{"compound": "1T-stannic selenide", "space_group": "P-3m1, No. 164", "system": "-1.5% biaxial strain in the (0001) plane", "method": "PBE+D3(BJ)", "remark": "doubtful", "relative permittivity εr (electronic contribution, averaged over directions)": 12.43, "lab value": "unstrained SnSe2 (P-3m1): electronic permittivity = 9.4 (along c)"}
{"compound": "half-Heusler IrMnSb", "space_group": "F-43m", "method": "PBE", "net spin moment [Bohr magnetons per atom]": 1.04, "lab value": "saturation moment per atom = 1.27 μB (C1_b half-Heusler)"}
{"compound": "iron cobalt selenide FeCo2Se4", "space_group": "C2/m, No. 12", "method": "PBE", "volume per atom [Å^3/atom]": 16.6}
{"compound": "alpha-caesium lead triiodide", "method": "HSEsol", "calculated Eg [eV]": 1.92}
{"compound": "antiperovskite MgCo3C", "space_group": "Pm-3m, No. 221", "method": "LDA", "volume per atom [Å^3/atom]": 10.0}
{"compound": "Lu2O3", "space_group": "P-3m1", "system": "on the lattice of La2O3", "method": "PBEsol", "elastic stiffness constant C11 [GPa]": 91.61, "elastic stiffness constant C12 [GPa]": 13.32, "elastic stiffness constant C13 [GPa]": 10.57, "elastic stiffness constant C33 [GPa]": 95.15, "elastic stiffness constant C44 [GPa]": 6.33}
{"compound": "D023 hafnium trialuminide", "system": "+2% biaxial strain in the (110) plane", "method": "PBE", "density of states within about 0.2 eV of the Fermi energy [states/eV per atom]": 0.280, "E_strained − E_unstrained [meV per atom]": 10.52, "⟨σ∥⟩ (tension positive) [GPa]": 4.688}
{"compound": "BiSbSeTe2", "space_group": "R3m, No. 160", "system": "at 3 GPa", "method": "PBE+D3", "lowest zone-center optical phonon frequency (negative if imaginary) [1/cm]": 51.64}
{"compound": "Al2Ga2P3As", "space_group": "Pm, No. 6", "system": "+1.6% uniaxial strain along [100]", "method": "PBEsol", "maximum first-shell bond length around gallium [Å]": 2.468, "mean transverse normal strain [%]": -0.295}
{"compound": "CuAu-ordered GaAlAs2", "method": "RPBE+D3", "lowest zone-center optical phonon frequency (negative if imaginary) [1/cm]": 83.64}
{"compound": "SrCaZrPtO6", "space_group": "Pmmm", "method": "SCAN", "remark": "doubtful", "density of states within about 0.2 eV of the Fermi energy [states/eV per atom]": 0.136}
{"compound": "zirconium tungsten molybdenum nitride ZrWMo2N4", "space_group": "P-3m1, No. 164", "method": "PBE", "calculated Eg [eV]": 0.00}
{"compound": "MoReS3Se", "space_group": "P3m1, No. 156", "method": "PBE+D3(BJ)", "formation energy from the elements [eV per atom]": -0.60}
{"compound": "rock-salt scandium monoselenide", "system": "+2.4% uniaxial strain along [111]", "method": "MACE-MPA-0 (machine-learned potential)", "lowest zone-center optical phonon frequency (negative if imaginary) [1/cm]": 188.7}
{"compound": "Sn2Si3Ge5", "space_group": "C2, No. 5", "method": "PBEsol", "lowest zone-center optical phonon frequency (negative if imaginary) [1/cm]": 79.54}
{"compound": "Zn2SSe", "space_group": "P3m1, No. 156", "system": "-1% uniaxial strain along [11-20]", "method": "SevenNet-0 (machine-learned potential)", "E_strained − E_unstrained [meV per atom]": 0.482, "σ (uniaxial, tension positive) [GPa]": -0.704}
{"compound": "HAlO2", "space_group": "Pnnm", "method": "r²SCAN+D3(BJ)", "remark": "doubtful: it includes the strain energy of another functional's geometry", "formation energy from the elements [eV per atom]": -2.55, "lab value": "HAlO2 (boehmite, Cmcm): formation enthalpy = -1000 kJ/mol, or -2.591 eV/atom (298 K)"}
{"compound": "intermetallic Cu3Ag3Sn2", "space_group": "P4mm, No. 99", "method": "LAK", "density of states within about 0.2 eV of the Fermi energy [states/eV per atom]": 0.277}
{"compound": "sodium tin tungsten oxide Na6SnWO8", "space_group": "P2, No. 3", "system": "-1.2% biaxial strain in the (001) plane", "method": "PBEsol", "calculated smallest valence-to-conduction band gap at the same k-point [eV]": 2.728}
{"compound": "CsCl-type TiRu", "system": "-1.2% uniaxial strain along [110]", "method": "PW91", "remark": "without LO-TO splitting", "highest Γ-point phonon frequency [1/cm]": 222}
{"compound": "Sn2GeSi", "space_group": "Cm, No. 8", "system": "+0.8% uniaxial strain along [100]", "method": "PBE", "maximum first-shell bond length around silicon [Å]": 2.665, "mean transverse normal strain [%]": -0.165}
{"compound": "nickel monoantimonide", "space_group": "P63/mmc, No. 194", "system": "started as wurtzite", "method": "PBE", "theoretical density [g/cm3]": 7.029, "average nearest-neighbor distance [Å]": 2.516, "unit cell dimension a [Å]": 4.359, "lattice parameter c [Å]": 5.183, "minimum nearest-neighbour distance for Ni [Å]": 2.516, "lab value": "NiSb (breithauptite, P63/mmc): density = 8.74 g/cm³ (X-ray density)"}
{"compound": "GaIn3O6", "space_group": "R3", "method": "LDA", "theoretical density [g/cm3]": 7.292, "average nearest-neighbor distance [Å]": 2.030, "unit cell dimension a [Å]": 5.346, "lattice parameter c [Å]": 14.08, "mean bond length between the Ga site and its 6 nearest neighbours [Å]": 2.006}
{"compound": "niobium monophosphide", "space_group": "Fm-3m, No. 225", "method": "LAK", "density of states within about 0.2 eV of the Fermi energy [states/eV per atom]": 0.652}
{"compound": "K4GeCS6", "space_group": "P-62m, No. 189", "method": "PBE", "me* [m_0]": 1.14}
{"compound": "gallium aluminum nitride Ga3AlN4", "space_group": "Pm, No. 6", "system": "-3% biaxial strain in the (001) plane", "method": "PBE", "volume per atom [Å^3/atom]": 11.0}
{"compound": "tantalum ruthenium carbide Ta3RuC2", "space_group": "P63/mmc, No. 194", "method": "revTPSS", "calculated Eg [eV]": 0.00}
{"compound": "CuCrO2", "space_group": "C2/m", "method": "mBJ", "net spin moment [Bohr magnetons per atom]": 0.00}
{"compound": "platinum palladium silicide Pt3PdSi4", "space_group": "Pm, No. 6", "method": "SevenNet-l3i5 (machine-learned potential)", "volume per atom [Å^3/atom]": 15.3}
{"compound": "Ta5V2C6Si", "space_group": "R3m, No. 160", "system": "+3% biaxial strain in the (0001) plane", "method": "r2SCAN", "unit cell dimension a [Å]": 3.200, "lattice parameter c [Å]": 55.94, "theoretical density [g/cm3]": 11.12, "average nearest-neighbor distance [Å]": 2.222, "minimum first-shell distance around Si [Å]": 2.747, "maximum first-shell bond length around silicon [Å]": 3.200}
{"compound": "gallium yttrium hydride GaY2H9", "space_group": "P-3m1, No. 164", "method": "revPBE", "remark": "doubtful: it includes the strain energy of another functional's geometry", "formation energy from the elements [eV per atom]": 0.00}
{"compound": "barium zirconium tin oxide Ba2ZrSnO6", "space_group": "P4/mmm, No. 123", "system": "+0.5% biaxial strain in the (001) plane", "method": "HSE06@PBE", "calculated smallest valence-to-conduction band gap at the same k-point [eV]": 4.237, "lab value": "unstrained BaZr0.5Sn0.5O3 (alloy, Pm-3m): band gap = 4.2 eV (UV-vis diffuse reflectance at room temperature)"}